Relaxed structures from a DFT study of C on O's site in YOF (R-3m)

They can include metastable forms and reference structures, such as a clean host or a free molecule. Learned potentials proposed many of the starting structures, and made any amorphous part.

A periodic cell (CF44O43Y44, charge +3, atomic moments summing to 0.7 μB), relaxed in r2SCAN:
132
Lattice="-1.8981 -1.0959 12.5995 -11.3886 2.1917 -6.2998 3.7962 -10.9587 -6.2998" pbc="T T T"
C -7.616 -8.018 -9.711
O -6.431 -7.722 -8.98
O -7.592 -4.36 -8.641
Y -5.739 -5.408 -8.066
Y -3.625 -8.873 -8.011
Y -7.579 -9.035 -7.565
F -4.132 -6.806 -7.267
F -1.871 -9.892 -7.006
F -9.465 -3.298 -7.008
F -7.561 -6.638 -6.892
F -0.033 -8.755 -5.672
F -2.019 -5.58 -5.733
F -3.713 -8.764 -5.601
F -9.492 -5.465 -5.645
F -5.64 -5.468 -5.638
F -7.578 -2.178 -5.621
F -9.678 1.213 -5.487
F -7.575 -8.836 -5.418
Y 1.814 -9.745 -4.798
Y -3.79 -6.582 -4.564
Y -0.015 -6.557 -4.598
Y -9.462 -3.31 -4.582
Y -5.672 -3.288 -4.568
Y -5.647 -9.888 -4.486
Y -1.893 -9.857 -4.534
Y -7.559 -6.542 -4.546
Y -7.592 -0.013 -4.55
O -5.664 -7.676 -4.017
O -1.866 -7.675 -4.002
O 1.873 -7.666 -4.045
O -7.563 -4.377 -4.011
O -3.777 -4.39 -4.009
O -9.488 -1.105 -4.013
O -5.7 -1.095 -4.004
O 2.6 -9.913 -2.636
O -5.683 -9.873 -2.275
O -1.917 -9.881 -2.259
O -7.56 -6.56 -2.291
O -3.762 -6.579 -2.316
O 0.032 -6.57 -2.29
O -9.455 -3.286 -2.306
O -5.652 -3.285 -2.282
O -1.89 -3.292 -2.298
O -11.373 0.007 -2.265
O -7.571 -0.04 -2.291
O -3.786 -0.008 -2.297
Y -5.653 -7.656 -1.767
Y -1.876 -7.664 -1.759
Y -9.463 -7.641 -1.794
Y 1.949 -7.593 -1.768
Y -0.007 -4.384 -1.759
Y -7.556 -4.379 -1.727
Y -3.769 -4.392 -1.736
Y -9.445 -1.163 -1.735
Y -5.653 -1.128 -1.727
Y -1.895 -1.12 -1.742
F 0.301 -8.953 -0.926
F -7.558 -8.773 -0.761
F -3.78 -8.755 -0.679
F -5.657 -5.48 -0.691
F -1.888 -5.489 -0.685
F -9.477 -5.447 -0.719
F -7.562 -2.188 -0.663
F 0.008 -2.212 -0.672
F -9.378 1.223 -0.678
F -3.713 -2.151 -0.625
F -9.471 -7.63 0.547
F -5.664 -7.657 0.635
F -1.771 -7.736 0.601
F -9.494 -1.031 0.645
F -0.038 -10.96 0.698
F -7.57 -4.386 0.685
F -3.778 -4.357 0.698
F 0.019 -4.375 0.685
F -5.632 -1.068 0.725
F -1.724 -0.993 0.8
Y -7.493 -8.645 1.496
Y -3.775 -8.774 1.713
Y 0.032 -8.77 1.717
Y -1.875 -5.505 1.702
Y -9.48 -5.444 1.681
Y -5.657 -5.446 1.718
Y 0.01 -2.296 1.734
Y -11.394 -2.195 1.713
Y -7.579 -2.185 1.742
Y -3.779 -2.184 1.754
O -3.766 -6.601 2.242
O -1.899 -9.858 2.268
O 1.919 -9.857 2.261
O -5.753 -9.793 2.349
O -7.55 -6.566 2.266
O 0.018 -6.571 2.279
O -9.481 -3.266 2.264
O -5.681 -3.275 2.3
O -1.881 -3.3 2.29
O -11.386 -0.025 2.315
O -7.569 -0.008 2.313
O -3.713 0.076 2.372
O -3.759 -8.778 4.007
O 0.024 -8.762 3.967
O -5.686 -5.498 4.01
O -1.903 -5.495 3.981
O -11.405 -2.212 3.984
O -7.608 -2.187 4.034
O -3.803 -2.223 4.019
Y -1.861 -9.855 4.511
Y -3.776 -6.587 4.522
Y 0.02 -6.578 4.545
Y -11.408 -0.024 4.547
Y -1.92 -3.356 4.56
Y -9.505 -3.255 4.556
Y -5.715 -3.32 4.571
Y -3.934 -0.097 4.605
Y -7.614 -0.004 4.596
F -0.011 -10.949 5.549
F -1.865 -7.662 5.596
F -7.616 -4.411 5.577
F -3.777 -4.411 5.612
F 0.004 -4.39 5.584
F -5.714 -1.11 5.621
F -1.974 -0.995 5.623
F -9.59 -1.059 5.668
F -1.885 -3.232 6.945
F 0.019 -6.572 6.975
F -5.705 -3.296 6.965
F -7.639 0.005 7.006
Y -3.816 -4.383 8.016
Y -5.706 -1.105 8.049
Y -1.934 -1.119 8.103
O -1.934 -5.488 8.533
O -3.81 -2.211 8.6
O -1.91 -1.096 10.32

A periodic cell (CF44O43Y44, charge +6), relaxed in r2SCAN with forces of up to 0.11 eV/Å left:
132
Lattice="-1.8981 -1.0959 12.5995 -11.3886 2.1917 -6.2998 3.7962 -10.9587 -6.2998" pbc="T T T"
O -7.657 -8.795 -10.794
O -7.618 -4.323 -8.643
F -5.737 -7.683 -8.409
Y -5.792 -5.302 -8.062
Y -3.701 -8.933 -8.044
Y -7.467 -8.675 -7.272
F -7.728 -6.562 -7.021
F -9.478 -3.244 -7.016
F -1.967 -9.897 -6.94
F -5.538 -5.748 -5.85
F -3.958 -8.498 -5.828
F -2.138 -5.635 -5.785
F -0.106 -8.726 -5.702
F -9.502 -5.431 -5.616
F -7.651 -2.165 -5.567
F -9.494 1.045 -5.643
F -7.572 -8.742 -5.227
Y 1.697 -9.69 -4.884
Y -0.091 -6.545 -4.608
Y -7.61 -0.03 -4.583
Y -1.893 -9.876 -4.517
Y -3.822 -6.575 -4.463
Y -9.458 -3.329 -4.536
Y -5.686 -3.249 -4.54
Y -5.657 -9.896 -4.42
Y -7.59 -6.524 -4.416
O -1.922 -7.705 -3.997
O 1.818 -7.689 -4
O -7.538 -4.391 -4.004
O -3.842 -4.396 -4.003
O -5.706 -1.098 -4.002
O -5.689 -7.669 -3.926
O -9.595 -1.102 -3.911
O 2.548 -10.365 -2.724
O -11.514 0.839 -2.717
O -3.781 -6.577 -2.25
O -0.046 -6.544 -2.305
O -5.691 -3.288 -2.27
O -1.938 -3.281 -2.323
O -7.556 -0.047 -2.309
O -3.829 0.032 -2.286
O -5.695 -9.88 -2.235
O -1.911 -9.877 -2.224
O -7.588 -6.566 -2.227
O -9.427 -3.328 -2.247
Y -0.069 -4.372 -1.829
Y -1.959 -1.107 -1.757
Y -5.667 -7.665 -1.709
Y -1.921 -7.664 -1.726
Y -9.511 -7.65 -1.749
Y 1.855 -7.426 -1.725
Y -7.533 -4.406 -1.671
Y -3.801 -4.378 -1.707
Y -9.299 -1.24 -1.669
Y -5.639 -1.131 -1.714
F 0.436 -8.986 -0.983
F -0.033 -2.226 -0.768
F -7.598 -8.767 -0.696
F -9.513 -5.491 -0.669
F -1.922 -5.463 -0.674
F -3.805 -2.198 -0.676
F -9.566 0.994 -0.71
F -3.798 -8.756 -0.64
F -5.658 -5.479 -0.627
F -7.525 -2.195 -0.633
F -1.744 -7.728 0.597
F 0.032 -4.472 0.596
F -0.026 -10.943 0.687
F -9.529 -7.65 0.67
F -5.691 -7.664 0.689
F -7.593 -4.42 0.726
F -9.46 -1.107 0.703
F -1.958 -1.098 0.654
F -3.755 -4.339 0.758
F -5.628 -1.093 0.773
Y 0.038 -2.436 1.421
Y -7.486 -8.689 1.506
Y -3.808 -8.768 1.724
Y -5.663 -5.475 1.748
Y -1.867 -5.503 1.71
Y -9.515 -5.431 1.684
Y -11.41 -2.167 1.722
Y -3.785 -2.195 1.739
Y 0.011 -8.761 1.75
Y -7.575 -2.198 1.769
O -5.804 -9.832 2.33
O -1.949 -9.828 2.287
O 1.887 -9.838 2.311
O -7.614 -6.659 2.317
O -3.748 -6.594 2.259
O 0.022 -6.559 2.308
O -9.5 -3.264 2.283
O -5.684 -3.332 2.338
O -1.78 -3.269 2.343
O -11.398 -0.004 2.294
O -7.569 0.038 2.306
O -3.724 0.107 2.372
C -0.5 -0.275 2.973
O -0.028 -8.753 3.99
O -1.883 -5.461 4.019
O -11.442 -2.196 3.955
O -7.59 -2.185 4.022
O -3.816 -2.201 4.017
O -3.906 -8.742 4.071
O -5.713 -5.584 4.078
Y -1.938 -9.831 4.51
Y 0.019 -6.598 4.55
Y -3.716 -6.549 4.527
Y -9.525 -3.213 4.546
Y -11.408 -0.016 4.539
Y -2.031 -3.35 4.596
Y -5.737 -3.313 4.59
Y -3.943 -0.084 4.624
Y -7.608 -0.006 4.622
F 0.018 -3.914 5.352
F -0.055 -10.918 5.53
F -1.891 -7.641 5.601
F -7.661 -4.399 5.63
F -3.803 -4.404 5.591
F -9.521 -1.12 5.608
F -5.718 -1.118 5.633
F -1.777 -0.992 5.68
F 0.005 -6.453 6.913
F -5.723 -3.3 6.964
F -1.938 -3.256 6.961
F -7.666 0.004 7.02
Y -3.875 -4.371 8.016
Y -5.739 -1.084 8.044
Y -1.978 -1.124 8.137
O -1.985 -5.493 8.497
O -3.858 -2.193 8.591
O -1.934 -1.099 10.345

A periodic cell (CF44O43Y44, charge +5, atomic moments summing to 0.8 μB), relaxed in r2SCAN:
132
Lattice="-1.8981 -1.0959 12.5995 -11.3886 2.1917 -6.2998 3.7962 -10.9587 -6.2998" pbc="T T T"
O -7.657 -8.798 -10.792
C -7.944 -8.958 -9.51
O -7.622 -4.331 -8.617
F -5.538 -7.589 -8.081
Y -3.679 -8.957 -7.999
Y -5.786 -5.299 -8.009
Y -7.466 -8.69 -7.321
F -7.713 -6.557 -6.976
F -9.483 -3.271 -7.001
F -1.922 -9.926 -6.933
F -5.549 -5.674 -5.758
F -2.135 -5.633 -5.765
F -0.075 -8.73 -5.672
F -3.876 -8.596 -5.735
F -9.511 -5.449 -5.595
F -7.665 -2.179 -5.55
F -9.481 1.017 -5.635
F -7.55 -8.753 -5.23
Y 1.72 -9.769 -4.823
Y -0.069 -6.572 -4.585
Y -7.622 -0.048 -4.56
Y -1.915 -9.875 -4.515
Y -9.475 -3.329 -4.529
Y -5.684 -3.28 -4.524
Y -3.809 -6.591 -4.43
Y -7.593 -6.547 -4.414
O -1.91 -7.705 -3.971
O 1.829 -7.715 -3.973
O -7.549 -4.405 -3.988
O -3.826 -4.406 -3.973
O -5.704 -1.122 -3.995
O -5.678 -7.679 -3.908
O -9.603 -1.103 -3.893
O 2.416 -10.386 -2.683
O -11.638 0.728 -2.687
O -0.03 -6.556 -2.284
O -5.693 -3.316 -2.256
O -1.929 -3.294 -2.304
O -7.547 -0.08 -2.284
O -3.822 0.011 -2.282
O -5.696 -9.895 -2.219
O -1.901 -9.894 -2.217
O -7.591 -6.591 -2.221
O -3.774 -6.597 -2.217
O -9.437 -3.339 -2.248
Y -0.059 -4.387 -1.795
Y -9.516 -7.667 -1.732
Y -5.67 -7.684 -1.684
Y -1.899 -7.689 -1.705
Y 1.864 -7.476 -1.714
Y -7.55 -4.422 -1.668
Y -3.796 -4.394 -1.687
Y -9.322 -1.239 -1.665
Y -5.635 -1.158 -1.706
Y -1.95 -1.12 -1.746
F 0.34 -8.945 -0.926
F -7.603 -8.789 -0.674
F -9.513 -5.499 -0.67
F -1.909 -5.476 -0.658
F -3.811 -2.221 -0.673
F -0.035 -2.226 -0.74
F -9.544 0.976 -0.69
F -3.799 -8.777 -0.62
F -5.679 -5.508 -0.62
F -7.554 -2.238 -0.628
F -1.777 -7.736 0.627
F 0.03 -4.455 0.629
F -0.037 -10.948 0.699
F -5.71 -7.695 0.717
F -9.54 -7.64 0.663
F -3.795 -4.381 0.746
F -9.465 -1.12 0.72
F -1.986 -1.133 0.658
F -7.595 -4.461 0.762
F -5.67 -1.136 0.76
Y -7.536 -8.739 1.538
Y -0.013 -2.391 1.482
Y -9.519 -5.469 1.711
Y -1.878 -5.514 1.719
Y -11.414 -2.185 1.733
Y -3.805 -2.215 1.737
Y -3.827 -8.787 1.754
Y 0.003 -8.776 1.759
Y -5.683 -5.507 1.771
Y -7.581 -2.218 1.784
Y -9.458 1.05 1.89
O 1.88 -9.85 2.32
O -1.956 -9.843 2.308
O -3.763 -6.612 2.281
O 0.01 -6.575 2.316
O -9.505 -3.286 2.295
O -1.843 -3.319 2.31
O -11.396 -0.021 2.314
O -7.576 0.012 2.328
O -3.791 0.065 2.338
O -5.831 -9.853 2.38
O -7.633 -6.709 2.372
O -5.688 -3.354 2.355
O -0.026 -8.764 4.007
O -1.876 -5.456 4.025
O -11.443 -2.209 3.974
O -7.589 -2.202 4.035
O -3.808 -2.201 4.02
O -3.894 -8.756 4.096
O -5.712 -5.582 4.105
Y -1.924 -9.85 4.537
Y -3.703 -6.543 4.544
Y 0.014 -6.594 4.559
Y -5.721 -3.31 4.605
Y -1.991 -3.311 4.566
Y -9.528 -3.225 4.56
Y -3.885 -0.08 4.597
Y -11.413 -0.031 4.558
Y -7.597 -0.021 4.635
F 0.018 -4.009 5.389
F -0.054 -10.947 5.557
F -1.895 -7.646 5.611
F -3.778 -4.392 5.595
F -9.512 -1.134 5.621
F -5.7 -1.123 5.641
F -7.661 -4.381 5.654
F -1.79 -1.003 5.747
F -0.005 -6.495 6.939
F -5.714 -3.32 6.979
F -1.919 -3.276 6.969
F -7.674 -0.009 7.045
Y -3.861 -4.383 8.028
Y -5.733 -1.097 8.054
Y -1.965 -1.129 8.136
O -1.979 -5.508 8.521
O -3.846 -2.205 8.6
O -1.93 -1.111 10.353

A periodic cell (CF22O21Y22, charge +4), relaxed in r2SCAN with forces of up to 0.34 eV/Å left:
66
Lattice="7.5924 -6.5752 0 -7.5924 -2.1917 6.2998 -1.8981 -7.6711 -6.2998" pbc="T T T"
F -0.025 -8.819 -5.701
Y 3.643 -13.095 -4.631
Y 1.815 -9.868 -4.528
O 3.72 -10.992 -4.028
O -0.097 -10.965 -3.887
O 1.8 -7.647 -3.923
C -1.28 -7.873 -3.491
O -1.784 -8.901 -2.857
O -0.627 -7.007 -2.717
O -5.706 -9.886 -2.283
O 1.925 -9.903 -2.251
O 5.662 -9.895 -2.348
O -3.718 -6.63 -2.31
O 0.009 -13.182 -2.238
O 3.773 -6.656 -2.224
Y -5.686 -7.704 -1.796
Y -0.021 -4.298 -1.813
Y 3.816 -10.976 -1.746
Y 5.688 -7.679 -1.737
Y -3.982 -11.082 -1.626
Y 0.133 -11.052 -1.649
Y 1.977 -7.803 -1.648
Y -2.14 -7.538 -1.127
F 1.562 -5.684 -0.991
F -1.925 -11.71 -0.866
F -7.579 -8.772 -0.769
F -0.065 -2.259 -0.761
F -5.741 -12.103 -0.66
F 1.955 -12.087 -0.696
F -3.695 -8.963 -0.657
F -0.164 -8.759 -0.655
F 3.855 -8.796 -0.623
F -1.787 -5.453 -0.632
F -5.564 -7.726 0.581
F 0.062 -4.443 0.648
F -1.905 -14.298 0.694
F 0.018 -11.022 0.701
F 1.884 -7.68 0.681
F -3.708 -4.418 0.725
F 3.618 -4.442 0.666
F -3.881 -11.015 0.768
F 5.875 -7.608 0.821
F -1.949 -7.666 0.991
Y -7.426 -8.673 1.429
Y 0.011 -2.393 1.486
Y -1.93 -12.061 1.724
Y -5.649 -5.471 1.741
Y 0.024 -8.81 1.787
Y 3.839 -8.789 1.759
Y 1.847 -5.525 1.805
Y -3.832 -8.839 1.866
Y -1.917 -5.48 1.888
O -1.902 -9.911 2.308
O 1.935 -9.868 2.272
O -7.542 -6.656 2.276
O -0.013 -6.586 2.346
O 3.779 -6.588 2.279
O -3.84 -6.615 2.352
O -1.78 -3.3 2.425
O -0.014 -8.787 4.033
O -5.728 -5.469 4.018
O -1.962 -5.54 4.102
Y -5.706 -3.299 4.529
Y -3.876 -6.641 4.584
Y -0.038 -6.621 4.571
F -1.96 -7.701 5.655

A periodic cell (CF44O43Y44, charge +6), relaxed in r2SCAN:
132
Lattice="-1.8981 -1.0959 12.5995 -11.3886 2.1917 -6.2998 3.7962 -10.9587 -6.2998" pbc="T T T"
C -8.659 -5.993 -9.653
O -7.946 -5.128 -9.012
O -5.789 -7.718 -8.718
Y -5.581 -5.564 -8.057
Y -3.735 -8.775 -8.034
Y -7.437 -8.784 -7.773
F -1.88 -9.847 -6.961
F -3.855 -6.622 -7.038
F -9.251 -3.291 -6.985
F -7.745 -6.566 -6.875
F -5.693 -5.432 -5.683
F -7.573 -8.792 -5.565
F -3.779 -8.747 -5.6
F -0.025 -8.741 -5.615
F -1.93 -5.496 -5.649
F -7.499 -2.133 -5.599
F -9.539 -5.434 -5.361
F -9.813 1.274 -5.279
Y 1.616 -10.022 -4.97
Y -3.812 -6.55 -4.574
Y -0.1 -6.469 -4.64
Y -5.683 -9.849 -4.509
Y -1.956 -9.821 -4.544
Y -7.546 -6.566 -4.484
Y -5.69 -3.271 -4.5
Y -7.552 0.007 -4.492
O 2.114 -7.788 -4.408
Y -9.44 -3.285 -4.412
O -5.679 -7.647 -4.004
O -1.868 -7.616 -4.003
O -7.553 -4.371 -3.972
O -3.798 -4.376 -4.01
O -9.454 -1.139 -3.949
O -5.699 -1.084 -3.948
O 2.496 -9.361 -2.868
O -11.396 0.223 -2.427
O -5.707 -9.838 -2.27
O -1.922 -9.824 -2.265
O -7.576 -6.564 -2.265
O -3.771 -6.56 -2.301
O 0.166 -6.616 -2.331
O -5.647 -3.267 -2.252
O -1.886 -3.3 -2.324
O -7.588 0.031 -2.255
O -3.796 0.001 -2.287
O -9.453 -3.306 -2.183
Y -9.468 -7.695 -1.783
Y -1.929 -7.637 -1.753
Y -0.017 -4.328 -1.797
Y -1.92 -1.137 -1.821
Y -5.666 -7.638 -1.732
Y -7.51 -4.368 -1.727
Y -3.768 -4.381 -1.728
Y -9.443 -1.083 -1.685
Y -5.673 -1.08 -1.686
Y 1.713 -7.526 -1.163
F 0.179 -8.95 -0.736
F -7.573 -8.744 -0.688
F -3.773 -8.715 -0.668
F -5.669 -5.474 -0.671
F -1.823 -5.493 -0.72
F 0.012 -2.229 -0.686
F -7.563 -2.103 -0.654
F -9.453 -5.638 -0.624
F -3.709 -2.13 -0.612
F -9.469 1.101 -0.636
F -1.755 -7.71 0.627
F 0.12 -4.48 0.629
F -7.518 -4.245 0.622
F -0.037 -10.986 0.725
F -5.641 -7.632 0.687
F -3.765 -4.374 0.681
F -9.488 -1.111 0.744
F -5.638 -1.054 0.768
F -1.7 -1.096 0.807
F -9.506 -8.43 0.977
Y -9.274 -5.196 1.501
Y -7.371 -8.669 1.644
Y -3.746 -8.761 1.719
Y -1.869 -5.534 1.722
Y -5.607 -5.446 1.716
Y 0.043 -2.446 1.656
Y -11.397 -2.124 1.721
Y -0.024 -8.802 1.844
Y -3.8 -2.257 1.758
Y -7.545 -2.09 1.775
O -7.589 -6.471 2.224
O -1.911 -9.87 2.304
O 1.916 -9.867 2.303
O -5.625 -9.843 2.287
O -3.747 -6.578 2.272
O -1.875 -3.353 2.271
O -5.7 -3.28 2.314
O -11.407 0.028 2.304
O -7.586 0.051 2.325
O 0.012 -6.562 2.352
O -9.438 -3.29 2.418
O -3.762 0.006 2.394
O 0.003 -8.768 4.047
O -3.786 -8.742 4.013
O -5.679 -5.513 4.013
O -1.886 -5.469 4.025
O -3.81 -2.241 4.03
O -11.425 -2.141 3.984
O -7.592 -2.083 4.082
Y -1.935 -9.855 4.526
Y -1.891 -3.304 4.528
Y -11.442 0.066 4.536
Y -3.762 -6.566 4.556
Y -0.01 -6.562 4.58
Y -5.721 -3.324 4.56
Y -4.007 -0.13 4.647
Y -7.616 0.091 4.618
Y -9.5 -2.975 4.667
F -8.028 -4.593 5.161
F -1.927 -0.625 5.396
F -0.035 -10.981 5.494
F -3.792 -4.376 5.617
F 0.007 -4.279 5.568
F -5.71 -1.125 5.638
F -1.868 -7.652 5.653
F -9.672 -0.962 5.733
F -5.874 -3.376 6.875
F -1.876 -3.118 6.871
F 0.074 -6.521 7.014
F -7.594 -0.015 6.977
Y -3.852 -4.375 7.975
Y -1.938 -1.085 8.038
Y -5.737 -1.103 8.053
O -1.924 -5.442 8.523
O -3.846 -2.23 8.543
O -1.942 -1.104 10.279

A periodic cell (CF22O21Y22, charge +6), relaxed in r2SCAN with forces of up to 0.34 eV/Å left:
66
Lattice="7.5924 -6.5752 0 -7.5924 -2.1917 6.2998 -1.8981 -7.6711 -6.2998" pbc="T T T"
F -0.257 -8.597 -5.406
Y 3.448 -13.168 -5.096
Y 1.668 -9.643 -4.605
O 1.951 -14.185 -4.004
O 0.056 -10.993 -3.99
O 1.774 -7.539 -3.934
O 4.377 -11.702 -3.561
O -1.574 -6.677 -3.282
C -2.742 -6.223 -3.048
O 2.119 -9.878 -2.41
O -1.774 -9.762 -2.385
O -5.601 -9.833 -2.265
O 5.674 -9.79 -2.328
O -3.543 -6.948 -2.341
O 0.059 -13.162 -2.245
Y -3.718 -10.945 -1.757
Y 0.122 -11.009 -1.734
Y 2.101 -7.773 -1.683
Y -5.7 -7.705 -1.721
Y -0.05 -4.226 -1.742
F 0.356 -6.433 -1.562
Y 3.877 -10.739 -1.439
Y -1.679 -7.926 -1.302
F 2.117 -12.079 -0.81
F -1.853 -11.947 -0.674
F 0.21 -8.883 -0.654
F -7.507 -8.767 -0.733
F -1.948 -5.522 -0.735
F 0.001 -2.194 -0.689
F -5.725 -11.938 -0.605
F 3.972 -8.662 -0.558
F -3.605 -8.944 -0.505
F 3.571 -4.474 0.458
F -1.953 -14.356 0.604
F -5.597 -7.628 0.619
F 1.99 -7.506 0.623
F 0.158 -4.469 0.584
F 0.134 -11.024 0.682
F -1.783 -7.669 0.84
F -3.748 -4.327 0.77
F -1.571 -0.921 0.848
F -3.825 -11.448 1.102
Y -7.463 -8.569 1.481
Y -1.731 -11.982 1.686
Y -1.837 -5.489 1.742
Y -5.621 -5.448 1.749
Y 0.042 -2.399 1.676
Y 3.861 -8.763 1.825
Y -3.776 -8.746 1.817
Y 0.113 -8.749 1.797
Y 1.879 -5.509 1.834
O -3.744 -6.565 2.25
O -1.836 -9.84 2.259
O 1.987 -9.837 2.329
O -7.523 -6.583 2.325
O 0.041 -6.562 2.331
O -1.827 -3.297 2.275
O 0.074 -8.751 4.022
O -1.859 -5.412 4.004
O -3.814 -8.715 4.07
O -5.683 -5.51 4.052
Y -3.731 -6.452 4.44
Y -1.805 -9.809 4.486
Y 0.03 -6.542 4.55
Y -5.654 -3.275 4.562
F -1.917 -7.637 5.393

A periodic cell (CF22O21Y22, charge +6), relaxed in r2SCAN with forces of up to 0.25 eV/Å left:
66
Lattice="7.5924 -6.5752 0 -7.5924 -2.1917 6.2998 -1.8981 -7.6711 -6.2998" pbc="T T T"
F -0.253 -8.583 -5.703
Y 3.568 -13.078 -4.729
Y 1.805 -10.031 -4.57
O 3.734 -10.969 -4.113
O -0.077 -11.002 -3.922
O 0.998 -7.964 -3.632
O -1.155 -8.614 -3.167
C -0.175 -7.796 -3.129
O -0.403 -6.597 -2.655
O 5.683 -9.895 -2.427
O -3.707 -6.642 -2.442
O -0.02 -13.155 -2.274
O -5.7 -9.881 -2.256
O 2.001 -9.927 -2.228
Y -5.697 -7.689 -1.865
Y -0.003 -4.307 -1.862
Y 3.876 -11 -1.8
Y 5.71 -7.687 -1.845
Y 0.164 -11.082 -1.659
Y -4.05 -11.128 -1.585
Y 2.128 -7.86 -1.439
Y -2.09 -7.503 -1.359
F -0.03 -15.277 -0.92
F 1.691 -5.668 -0.925
F -1.976 -11.718 -0.769
F -3.472 -9.041 -0.797
F -0.068 -8.65 -0.792
F -0.096 -2.261 -0.796
F 1.995 -12.197 -0.69
F -1.852 -5.442 -0.69
F -5.864 -12.109 -0.619
F 4.014 -8.694 -0.564
F -5.526 -8.029 0.544
F -1.98 -14.383 0.642
F 0.092 -10.895 0.614
F 0.03 -4.447 0.585
F 3.603 -4.439 0.631
F 1.917 -7.707 0.74
F -3.695 -4.331 0.692
F -1.891 -7.613 0.806
F -4.191 -10.802 0.899
F -1.545 -0.922 0.975
Y -7.537 -8.435 1.199
Y 0.04 -2.411 1.454
Y -1.948 -12.01 1.659
Y 0.053 -8.78 1.733
Y -3.644 -8.724 1.693
Y -5.619 -5.361 1.686
Y 1.812 -5.532 1.756
Y -1.915 -5.438 1.817
Y -3.698 -2.214 1.808
O -7.558 -6.538 2.098
O -1.858 -9.882 2.203
O -3.831 -6.584 2.249
O 3.751 -6.586 2.243
O 1.964 -9.828 2.283
O -0.049 -6.567 2.296
O -1.708 -3.252 2.495
O -3.919 -8.933 3.84
O -5.745 -5.479 3.948
O -0.036 -8.774 3.969
O -2.021 -5.549 4.067
Y -3.927 -6.668 4.496
Y -0.092 -6.609 4.485
Y -5.743 -3.29 4.516
F -2.082 -7.788 5.55

A periodic cell (CF22O21Y22, charge +4), relaxed in r2SCAN with forces of up to 0.45 eV/Å left:
66
Lattice="7.5924 -6.5752 0 -7.5924 -2.1917 6.2998 -1.8981 -7.6711 -6.2998" pbc="T T T"
F -0.241 -8.622 -5.373
Y 3.466 -13.21 -5.113
Y 1.707 -9.707 -4.569
O 0.031 -10.985 -3.954
O 1.765 -7.591 -3.903
O 4.23 -11.595 -3.736
C -2.862 -6.38 -3.328
O -1.478 -6.385 -3.061
O 2.094 -9.942 -2.381
O -1.824 -9.718 -2.389
O -5.594 -9.85 -2.287
O 5.689 -9.812 -2.326
O 0.07 -13.167 -2.236
O -3.564 -6.642 -2.069
Y -3.718 -10.931 -1.75
Y -0.056 -4.265 -1.768
Y 0.094 -10.989 -1.712
Y 2.133 -7.856 -1.661
Y -5.623 -7.692 -1.728
Y 3.914 -10.959 -1.565
Y -1.76 -7.799 -1.368
F 0.619 -6.32 -1.449
F 1.99 -12.056 -0.703
F -1.864 -11.943 -0.68
F -7.462 -8.808 -0.7
F 0.164 -8.817 -0.702
F 0.046 -2.203 -0.714
F -5.726 -11.939 -0.59
F 3.948 -8.775 -0.603
F -1.772 -5.404 -0.552
F -3.659 -8.904 -0.528
F -1.854 -14.331 0.543
F 3.519 -4.44 0.457
F 2.012 -7.556 0.641
F 0.245 -4.403 0.611
F 0.072 -10.959 0.696
F -5.612 -7.666 0.659
F 5.913 -7.624 0.711
F -3.75 -4.375 0.737
F -1.801 -7.691 0.811
F -3.839 -11.237 1.022
Y -7.517 -8.587 1.561
Y -1.813 -12.069 1.723
Y -5.62 -5.455 1.723
Y 0.027 -2.373 1.682
Y -3.794 -8.794 1.817
Y 0.082 -8.781 1.777
Y 3.867 -8.784 1.783
Y -1.846 -5.5 1.754
Y 1.897 -5.512 1.844
O -1.853 -9.862 2.275
O 1.984 -9.844 2.306
O -3.737 -6.596 2.255
O 0.043 -6.572 2.31
O 3.833 -6.56 2.307
O -7.499 -6.531 2.278
O -1.824 -3.323 2.279
O 0.088 -8.769 4.005
O -5.658 -5.506 4.036
O -1.861 -5.418 4.03
O -3.799 -8.749 4.085
Y -3.736 -6.484 4.443
Y -1.808 -9.854 4.492
Y 0.055 -6.558 4.537
Y -5.634 -3.282 4.542
F -1.865 -7.649 5.347
